First-principles data

- Zr2Pd2Ag2InAl [P-4m2]: HSE12s+SOC average DOS within approximately ±0.2 eV of the Fermi level 0.325 states/eV per atom
- tetragonal Ba2SbZnN [#123]: LDA average DOS within approximately ±0.2 eV of the Fermi level 0.511 states/eV per atom
- Si7C [P-4m2], +1% biaxial strain in the (001) plane: r2SCAN (remark: doubtful: the average over energy may be far from the value at the Fermi level itself, and can even change the other way) average DOS within approximately ±0.2 eV of the Fermi level 0.024 states/eV per atom
- orthorhombic Zr3MoPd2Si3 [#38]: r2SCAN average DOS within approximately ±0.2 eV of the Fermi level 0.460 states/eV per atom
- tetragonal LaAgTe [#129]: HSE06 average DOS within approximately ±0.2 eV of the Fermi level 0.207 states/eV per atom
- tetragonal MgNbPd6 [#123]: HSE06 average DOS within approximately ±0.2 eV of the Fermi level 0.206 states/eV per atom
- tetragonal Ta2CrIr [#123], -3.6% (001) biaxial strain: LAK average DOS within approximately ±0.2 eV of the Fermi level 0.623 states/eV per atom, ⟨v_F⟩ 3.504 10⁵ m/s, E_strain 35.47 meV per atom, half-trace of the in-plane stress tensor (compression negative) -9.323 GPa
- orthorhombic NiPt2Cu [#47]: LDA average DOS within approximately ±0.2 eV of the Fermi level 1.321 states/eV per atom, ⟨v_F⟩ 2.721 10⁵ m/s, spin polarization P close to the Fermi level -32.03 %, largest local magnetic moment (spin contribution) 0.612 μ_B
- Ta4Nb3 [P6/mmm]: r2SCAN average DOS within approximately ±0.2 eV of the Fermi level 0.874 states/eV per atom
- δ′-dititanium nitride, +1% (001) biaxial strain: PBEsol average DOS within approximately ±0.2 eV of the Fermi level 0.437 states/eV per atom, E_strain 3.640 meV per atom, half-trace of the in-plane stress tensor (compression negative) 4.593 GPa
- TiWRhAl3 [Amm2]: PBEsol average DOS within approximately ±0.2 eV of the Fermi level 0.590 states/eV per atom, G_VRH 71.98 GPa, Young's modulus E in the Hill approximation 189.0 GPa, ħω_p (directional average) 3.022 eV, direction-averaged ρλ 18.20 10⁻¹⁶ Ω m², Poisson's ratio (Hill) 0.313
- monoclinic Sn2HfTe6 [#12], fixed Sn2TiTe6 cell: optPBE-vdW average DOS within approximately ±0.2 eV of the Fermi level 0.660 states/eV per atom
- rhombohedral Ba2RhPd [#160], uniaxial strain ∥ [1-100]: +2.25%: HISS+SOC average DOS within approximately ±0.2 eV of the Fermi level 0.541 states/eV per atom, ⟨v_F⟩ 3.397 10⁵ m/s, E_strain 2.153 meV per atom, uniaxial stress σ (positive in tension) 0.772 GPa
- cubic HfIrCo4 [#216]: PBEsol average DOS within approximately ±0.2 eV of the Fermi level 1.236 states/eV per atom, spin polarization P close to the Fermi level -65.30 %, G_VRH 100.2 GPa, Young's modulus E in the Hill approximation 264.3 GPa, elastic constant C11 366.6 GPa, elastic constant C12 181.7 GPa
- tetragonal TiTa2NbC4 [#123]: r2SCAN+rVV10 (remark: doubtful) average DOS within approximately ±0.2 eV of the Fermi level 0.331 states/eV per atom
- tetragonal ScGa2Al3 [#115]: LDA average DOS within approximately ±0.2 eV of the Fermi level 0.483 states/eV per atom
- orthorhombic LaYAuGe [#38]: HSE06 average DOS within approximately ±0.2 eV of the Fermi level 0.442 states/eV per atom, ⟨v_F⟩ 3.582 10⁵ m/s, G_VRH 36.71 GPa, Young's modulus E in the Hill approximation 94.27 GPa, Poisson's ratio (Hill) 0.284, longitudinal sound velocity v_l (polycrystalline) 3.916 km s⁻¹
- tetragonal SrLa2Hg3 [#123], under +1.5% shear between [100] and [001]: r2SCAN+SOC average DOS within approximately ±0.2 eV of the Fermi level 0.914 states/eV per atom, E_strain 0.479 meV per atom, σ_shear 0.345 GPa
- cubic MgHfPtZn [#216]: LDA (VWN) average DOS within approximately ±0.2 eV of the Fermi level 0.467 states/eV per atom, ⟨v_F⟩ 4.335 10⁵ m/s
- WAl2Cu [P4/mmm]: LDA average DOS within approximately ±0.2 eV of the Fermi level 0.469 states/eV per atom
- hexagonal Pd3Cu [#194]: HSEsol+SOC average DOS within approximately ±0.2 eV of the Fermi level 0.644 states/eV per atom
- L12 Fe3Ge, uniaxial strain ∥ [111]: -1%: r2SCAN average DOS within approximately ±0.2 eV of the Fermi level 0.393 states/eV per atom, ⟨v_F⟩ 5.273 10⁵ m/s, spin polarization P close to the Fermi level 9.30 %, largest local magnetic moment (spin contribution) 2.738 μ_B, E_strain 1.173 meV per atom, uniaxial stress σ (positive in tension) -2.858 GPa [expt.: unstrained Fe3Ge (Pm-3m): ordered moment = 2.2 μB (for Fe, magnetization and Mossbauer spectroscopy)]
- hexagonal Lu2Mg [#194], fixed Lu2In cell: r2SCAN average DOS within approximately ±0.2 eV of the Fermi level 1.075 states/eV per atom, ħω_p (directional average) 2.493 eV, bare in-plane plasma frequency ω_p,ab 2.547 eV, c-axis Drude plasma frequency 2.381 eV, direction-averaged ρλ 20.58 10⁻¹⁶ Ω m², in-plane ρλ product 19.69 10⁻¹⁶ Ω m²
- SrCa3Ge4 [Cm], +2% uniaxial strain along [100]: LDA average DOS within approximately ±0.2 eV of the Fermi level 0.426 states/eV per atom
- NbAu2 [P6/mmm], at 8 GPa: LAK average DOS within approximately ±0.2 eV of the Fermi level 0.277 states/eV per atom, ⟨v_F⟩ 6.835 10⁵ m/s
- rhombohedral HfSiCSn [#160]: AM05 average DOS within approximately ±0.2 eV of the Fermi level 0.674 states/eV per atom, ⟨v_F⟩ 2.456 10⁵ m/s
- cubic BaCrO3 [#221], fixed BaMoO3 cell: PBEsol average DOS within approximately ±0.2 eV of the Fermi level 0.758 states/eV per atom, spin polarization P close to the Fermi level 99.92 %, largest local magnetic moment (spin contribution) 1.801 μ_B
- Y2C electride [R-3m], +4.5% shear strain between [11-20] and [1-100]: LDA average DOS within approximately ±0.2 eV of the Fermi level 0.937 states/eV per atom, ⟨v_F⟩ 2.241 10⁵ m/s
- trigonal LaMgNi2Ga2 [#164], at p = 9 GPa: BLYP average DOS within approximately ±0.2 eV of the Fermi level 0.610 states/eV per atom
- TaMoAs2 [Imm2], -1% biaxial strain in the (100) plane: r2SCAN average DOS within approximately ±0.2 eV of the Fermi level 0.334 states/eV per atom, ⟨v_F⟩ 4.949 10⁵ m/s, ħω_p (directional average) 3.727 eV, direction-averaged ρλ 18.81 10⁻¹⁶ Ω m², E_strain 3.323 meV per atom, half-trace of the in-plane stress tensor (compression negative) -3.200 GPa
- orthorhombic chromium tetraboride [#71]: LDA average DOS within approximately ±0.2 eV of the Fermi level 0.098 states/eV per atom
- monoclinic PtAg3 [#12]: HSE06 average DOS within approximately ±0.2 eV of the Fermi level 0.274 states/eV per atom, ⟨v_F⟩ 10.45 10⁵ m/s